## AuSbSe in C2/m, 6 GPa
BEEF-vdW results
mean atomic volume: 24.0 Å³/atom

## Mg2SnHg2S5 in R3m, 8 GPa
r²SCAN results
mean atomic volume: 18.6 Å³/atom

## ZnIrH6 in R-3
SevenNet-l3i5 (machine-learned potential) results
remark: doubtful: it relaxed to a cell whose proportions differ from the given one's by over 8%
mean atomic volume: 10.3 Å³/atom

## NaAgTlAlS4 in I-4
HSE results
mean atomic volume: 24.5 Å³/atom

## Y4SnPTe2 in Imma, C2/m site ordering, fraction of unlike pairs = 46%
GGA-PBEsol results
mean atomic volume: 26.9 Å³/atom

## PSeF3 in Pmn21, at 8 GPa
r2SCAN+D3(BJ) results
mean atomic volume: 14.2 Å³/atom

## Y2GeC in P63/mmc
HISS results
mean atomic volume: 20.8 Å³/atom

## MnPd2Co3 in C2/m
r2SCAN+rVV10 results
mean atomic volume: 13.0 Å³/atom

## LaAu4Zn3 in P4/mmm
r²SCAN results
mean atomic volume: 19.9 Å³/atom

## ZrNiGa in P-62m
GGA-PBEsol results
mean atomic volume: 15.3 Å³/atom

## SrRuO3 (SRO) in P63mc, 20 GPa
HSE results
mean atomic volume: 11.3 Å³/atom
observed: SrRuO3 (Pnma) at ambient pressure: volume = 12.08 Å³/atom (diffraction)

## ZnGaF5 in Immm, -3% strain applied along the [100] axis
r²SCAN results
mean atomic volume: 12.3 Å³/atom

## InSbSeTe2 in R3m, 8 GPa
r2SCAN+D3(BJ) results
mean atomic volume: 25.9 Å³/atom

## CaLaAu2Pb2 in P-3m1
HISS results
mean atomic volume: 26.2 Å³/atom

## InGa2 in I4/mmm
r²SCAN results
mean atomic volume: 20.7 Å³/atom

## TiRhCoGa in F-43m
HSE results
remark: not the ground state
mean atomic volume: 13.5 Å³/atom